Calculated properties

compound	symmetry	system	expt.	theory	V/N [Å3/atom]
hexagonal NbTa2C3	P-6m2	uniaxial [0001] strain of -2%	-	PBEsol	12.8
Cd3Br4Cl2	P-1	-3.6% biaxial strain in the (100) plane	-	rev-vdW-DF2	26.7
GaAlPSb	R3m	-	-	LDA	23.9
monoclinic CdLi2SiO4	C2/m	-	CdLi2SiO4 (Pnma): volume 11.11 Å³/atom (diffraction)	PBE	10.1
Mg5Cd3S8	P-4	+0.5% uniaxial strain along [100]	-	SevenNet-0 (machine-learned potential)	24.2
monoclinic Au3Li2F6	C2/m	-	-	PBE	14.8
monoclinic Ga2ScYN4	P2/m	-	-	PBE	11.5
GaAl	Aem2	-	-	MACE-MPA-0 (machine-learned potential)	19.8
trigonal AlCoPt	P3m1	-	-	PBE	13.6
tetragonal CoWSi4	P4/mmm	-	-	SevenNet-l3i5 (machine-learned potential)	14.5
tetragonal AlTlTe2	I4/mcm	-	-	LDA	28.5
trigonal AlInSeTe	P3m1	under biaxial strain of +1.6% in the (0001) plane	-	rev-vdW-DF2	31.2